According to SCAN, Ca2MgNi4Al3 intermetallic [#115] (+1.6% uniaxial strain along [001], other dimensions held) (remark: doubtful) has a density of states within about 0.2 eV of the Fermi energy of 0.576 states/eV per atom.
At the PBEsol level, the potassium iridium selenide KIrSe2 [#164] shows an E_form of -0.64 eV per atom.
At the r2SCAN+rVV10 level, OsS2Br12 [C2/m] shows a maximum atom-resolved spin moment of 1.301 Bohr magnetons.
According to PBEsol, TaCuAl intermetallic [#74] (remark: without LO-TO splitting) has a highest-frequency Γ mode without LO–TO splitting of 515 cm⁻¹.
At the MACE-MPA-0 (machine-learned potential) level, MoNi4Pd2Zn intermetallic [#115] shows a wavenumber of the lowest-lying optical phonon at the Brillouin zone centre (negative if imaginary) of 106.2 cm⁻¹.
At the PBEsol level, EuPo [#225] shows a total magnetic moment per atom of 3.49 μB per atom.
According to PBEsol, LaAuCuGa2 intermetallic [#129] (+1% biaxial strain in the (001) plane, other dimensions held) (remark: doubtful) has a strain energy Es of 2.450 meV/atom.
At the r²SCAN level, the indium copper tin antimonide In2Cu3SnSb3 [#8] (+1.5% uniaxial strain along [010]) shows a volume of 22.4 Å³ per atom.
At the GFN1-xTB (tight binding) level, the lead germanide PbGe9 [#119] shows a volume of 25.8 Å³ per atom.
According to PET-MAD-S 1.6+D3(BJ) (machine-learned potential), the calcium magnesium tin phosphide CaMgSn2P4 [#82] has an E_form of -0.47 eV per atom.
According to mBJ, SrCaPb intermetallic [#62] has an effective mass of electrons of 0.28 m0.
According to HSE06+D3(BJ), the tungsten molybdenum niobium selenide WMo2NbSe8 [#156] has a volume of 19.2 Å³ per atom.
According to PET-MAD-S 1.6 (machine-learned potential), the magnesium aluminum nitride Mg2Al6N [#225] has a wavenumber of the lowest-lying optical phonon at the Brillouin zone centre (negative if imaginary) of -173.7 cm⁻¹.
At the rVV10 level, RuN3O3Br [#186] (on the lattice of FeN3O3Br) (remark: doubtful) shows a hole effective mass (harmonic mean over directions) of 2.212 m0.
At the LDA level, the potassium lithium niobium oxide KLiNb2O6 [#38] (remark: doubtful: it includes the strain energy of another functional's geometry) shows an E_form of -2.84 eV per atom.
According to GAM, HfPt2Ni intermetallic [#139] has a density of states within about 0.2 eV of the Fermi energy of 0.628 states/eV per atom, a ⟨vF⟩ of 3.224 10⁵ m/s, a Hill-averaged shear modulus GH of 92.17 GPa, a polycrystalline Young's modulus (Hill) of 237.1 GPa, an elastic tensor component C11 of 245.3 GPa and an elastic tensor component C12 of 148.0 GPa.
According to MS-B86bl, the palladium silver telluride Pd5Ag2Te [#107] has a density of states within about 0.2 eV of the Fermi energy of 0.464 states/eV per atom.
According to r2SCAN+rVV10, TaW2Se4Te2 [#156] has a mass density of 8.898 g/cm3, a mean NN distance of 2.624 Å, an a of 3.378 Å, a lattice parameter c of 21.15 Å and a ⟨dNN⟩ (Ta site, 6-fold coordination) of 2.776 Å.
According to PBEsol, Rh3Zn2In intermetallic [#123] has an E_form of -0.41 eV per atom.
At the HSE12s level, Zr4MoGa3 intermetallic [#140] (at 8 GPa) shows a volume of 17.7 Å³ per atom.
According to r²SCAN, the lithium tungsten fluoride Li2WF6 [#163] has a mass density of 5.287 g/cm3, a mean NN distance of 1.991 Å, an a of 5.172 Å and a lattice parameter c of 8.452 Å.
At the HSEsol level, cubic ZrO2 [#225] shows a volume of 10.7 Å³ per atom. Experimentally, ZrO2 (Fm-3m) has a volume of 10.99 Å³/atom (diffraction).
At the LDA level, GePbC2 [P3m1] shows a density of states within about 0.4 eV of the Fermi energy of 0.122 states/eV per atom.
At the EAM (force field) level, Cu3CoPtNi intermetallic [#99] (remark: doubtful: it relaxed to a cell whose proportions differ from the given one's by over 8%) shows a volume of 11.8 Å³ per atom.